Ba4Ga4SnSe12 (P-421c): theory against experiment

Band gap. Calculations give 1.90 eV with r2SCAN, 1.34 eV with LDA, 2.82 eV with DD-RSH-CAM with spin-orbit coupling, on the r2SCAN+rVV10 structure, 1.82 eV with r2SCAN with spin-orbit coupling, on the r2SCAN+rVV10 structure, 2.92 eV with G0W0@r2SCAN, on the r2SCAN+rVV10 structure, 3.08 eV with G0W0@HSE06, on the r2SCAN+rVV10 structure, 2.82 eV with HISS, on the r2SCAN+rVV10 structure, 1.83 eV with SCAN, 1.35 eV with PBEsol, 2.43 eV with HSE06, 3.09 eV with PBE0, 1.41 eV with AM05, 1.32 eV with PBE and 0.90 eV with vdW-DF2. Measurements give 2.16 eV (tetragonal).

Volume. Calculations give 29.6 Å³/atom with PBE0, 28.83 Å³/atom with vdW-DF3-opt2, 30.88 Å³/atom with BEEF-vdW, 29.55 Å³/atom with r2SCAN, 27.71 Å³/atom with HSE06+D3, 28.31 Å³/atom with PBEsol, 32.51 Å³/atom with BLYP, 27.26 Å³/atom with LDA, 31.49 Å³/atom with revPBE, 30.23 Å³/atom with PBE, 30.78 Å³/atom with LAK, 28.87 Å³/atom with r2SCAN+D3, 29.66 Å³/atom with HSE06 and 32.38 Å³/atom with vdW-DF2. Experiment gives 28.69 Å³/atom (153 K, diffraction).